Calculated properties

We ran r2SCAN+rVV10 on tetragonal AgZn2AlTe4 [#121] and found that its shear modulus is 21 GPa and its Young's modulus is 55 GPa.
When BaAgCuAlSe4 [I-4] is calculated with r2SCAN+rVV10, the volume is 24.6 Å³ per atom.
When orthorhombic ordered Mg0.5Cd0.5Sb [#19] is calculated with r2SCAN+rVV10, the bulk modulus is 46 GPa.
We ran r2SCAN+rVV10 on trigonal BiIr2Te3 [#164] and found that its density is 10.84 g/cm³, its energy above competing phases is 71 meV/atom, its cohesive energy is 4.41 eV/atom and its states at Fermi level is 0.14 per eV per atom.
We ran r2SCAN+rVV10 on PtCuBe2 [Fm-3m] and found that its bulk modulus is 193 GPa.
When orthorhombic Sm3IrO7 [#19] (temperature: 300) is calculated with r2SCAN, the share of the heat-carrying phonons' scattering that is by four-phonon collisions at 300 K by the Boltzmann equation in r2SCAN is 5.7 % and the free path beyond which half of the heat is carried at 300 K by the Boltzmann equation in r2SCAN is 39.9 nm.
When tetragonal ScZrN2 [#131] is calculated with r2SCAN, the phonon-limited resistivity at 300 K along the best direction in r2SCAN, with any correction for spin-orbit coupling is 11.44 μΩ cm.
We ran r2SCANh on tetragonal Ge2Si [#96] and found that its static dielectric constant is 20.3.
We ran the Bethe-Salpeter equation (on r2SCAN's bands) on triclinic GeTe2S8O18F6 [#2] and found that its binding energy of the lowest singlet exciton by the Bethe-Salpeter equation is 1.482 eV, its height of the first bright exciton above the lowest singlet is 0.000 meV, its separation of the lowest singlet from the first that isn't dark is 0.000 meV, its total oscillator strength of the first bright exciton is 0.29 per nm³, its best-polarised oscillator strength of the first bright exciton is 0.9 per nm³ and its height of the lowest singlet exciton above the lowest triplet is 1645.6 meV.
When triclinic NaLaSn2(P2S6)2 [#1] is calculated with SCAN, the magnetic moment is 0.00 μB per atom.
We ran r2SCAN on rhombohedral Ti4NbN5 [#166] and found that its volume is 9.7 Å³ per atom.
We ran AMSET without the carriers' screening of phonons (r2SCAN's bands fitted to HSE06's, with spin-orbit coupling) on hexagonal CdI [#194] (temperature: 600, bands: hse06, carriers: holes, doping: 19) and found that its Seebeck coefficient with 10¹⁹ holes per cm³ at 600 K by AMSET is 410 μV/K, its peak power factor with holes at 600 K by AMSET is 3.6 μW/(cm K²), its peak power factor with holes at 600 K by AMSET along the best axis is 8.3 μW/(cm K²), its ratio of the best axis's peak power factor with holes at 600 K by AMSET to the worst axis's at that doping is 6.1 and its peak figure of merit with holes at 600 K for an assumed lattice is 0.19.
Experimentally, SrF2 (Fm-3m) has a volume of 16.26 Å³/atom (diffraction). When Ni2In-type SrF2 [#194] is calculated with r2SCAN+rVV10, the volume is 13.7 Å³ per atom.
When the (11-1) facet of monoclinic Cs2CdGeSe4 [#15] is calculated with r2SCAN+rVV10, the surface energy is 0.30 J/m².
When tetragonal K3CuO2 [#92] (temperature: 300) is calculated with Boltzmann equation in PET-MAD, on a structure that the potential relaxed and DFT didn't, the mean width of the phonons, as a share of their frequency, at 300 K by the Boltzmann equation in a learned potential is 11.70 %.
When orthorhombic K3WN3 [#63] is calculated with r2SCAN, the bulk modulus is 54 GPa.
Measurements on VPd2 (Immm) find a volume of 14.18 Å³/atom (diffraction). When orthorhombic VPd2 [#71] is calculated with r2SCAN, the volume is 14.4 Å³ per atom.
We ran HSE06 on Sr3Al2O6 [P21/c] and found that its volume is 15.3 Å³ per atom.
When tetragonal Li2MgThS4 [#121] is calculated with r2SCAN, the magnetic moment is 0.00 μB per atom.
When rhombohedral Bi4CoRh3Te4 [#146] (temperature: 600, bands: hse06, carriers: holes, doping: 19) is calculated with strained cells' levels (r2SCAN, without spin-orbit coupling), the holes' deformation potential is 2.1 eV.
We ran r2SCAN on the (111) facet of orthorhombic Ta2Nb6B [#63] and found that its surface energy is 2.44 J/m².
We ran r2SCAN+rVV10 on Si3O6S [Cmm2] and found that its bulk modulus is 29 GPa.
We ran r2SCAN on the (112) facet of tetragonal ThCu2Si2 [#139] and found that its surface energy is 1.50 J/m².
We ran PBEsol on tetragonal K2MgSb [#129] and found that its magnetic moment is 0.00 μB per atom.